First-principles data

Task: estimate the HSE06 result for K2SiS3 (P-1, triclinic).
Answer: calculated direct band gap 4.04 eV and density 2.00 g/cc

Q: What does HSE06 give for Cs6Cr2O7 (P2_1/c, monoclinic)?
A: The calculated direct band gap is 3.24 eV, the density is 4.74 g/cc and the ΔE vs. competing phases is -17 meV per atom.

Q: What does HSE06+D3 give for ZrS3 (P2_1/m, monoclinic)?
A: The calculated direct band gap is 2.01 eV, the bandgap calculated with spin–orbit coupling (SOC) is 1.87 eV, the density is 3.93 g/cc and the ΔE vs. competing phases is -126 meV per atom.
As measured, it has a smallest direct gap of 2.57 eV (ZrSe3 type, single crystal, E perpendicular to b, optical absorption), an optical gap of 2.08 eV (ZrSe3 type, single crystal, indirect exciton gap, E perpendicular to b, optical absorption) and a density of 3.82 g/cm³.

Q: What does HSE06 give for orthorhombic antiperovskite Ca3GeO (Pnma, orthorhombic)?
A: The calculated direct band gap is 0.65 eV, the bandgap calculated with spin–orbit coupling (SOC) is 0.60 eV, the density is 3.30 g/cc and the ΔE vs. competing phases is -14 meV per atom.
In experiments on Ca3GeO (Imma), the optical gap is 0.8 eV (from a Tauc plot for a direct gap, at room temperature, by diffuse reflectance, on a pressed powder) and the band gap is 0.8 eV (powder, diffuse reflectance).

Q: What does r2SCANh give for stannite Cu2HgGeTe4?
A: The calculated direct band gap is 0.39 eV, the density is 6.63 g/cc and the ΔE vs. competing phases is -9 meV per atom.
Measurements on it find a density of 6.783 g/cm³ (stannite, 300 K, X-ray).

Q: What does HSE06 give for CrGeO4 (I4_1md, tetragonal)?
A: The calculated direct band gap is 1.25 eV, the density is 5.63 g/cc and the ΔE vs. competing phases is 51 meV per atom.

Task: estimate the r2SCAN+U result for Y2NiF8 (C2/m).
Answer: calculated direct band gap 5.24 eV and bandgap calculated with spin–orbit coupling (SOC) 5.21 eV

Task: estimate the HSE06 result for Ca5Ge3O11 (C2/m).
Answer: calculated direct band gap 5.19 eV, bandgap calculated with spin–orbit coupling (SOC) 5.19 eV, density 3.76 g/cc and ΔE vs. competing phases 17 meV per atom

Task: estimate the HSE06 result for Ag2PbGeSe4 (I222).
Answer: calculated direct band gap 1.03 eV and bandgap calculated with spin–orbit coupling (SOC) 0.11 eV

Q: What does HSE06 give for Cu2MgSiSe3S (Cm, monoclinic)?
A: The calculated direct band gap is 2.22 eV.

Q: What does HSE06+D3 give for ordered ZnSe0.5S0.5 (P-4m2, tetragonal)?
A: The calculated direct band gap is 2.85 eV, the bandgap calculated with spin–orbit coupling (SOC) is 2.75 eV, the density is 4.86 g/cc and the ΔE vs. competing phases is 10 meV per atom.

Q: What does HSE06 give for Ba2Ga2O5 (Pbca, orthorhombic)?
A: The calculated direct band gap is 4.83 eV.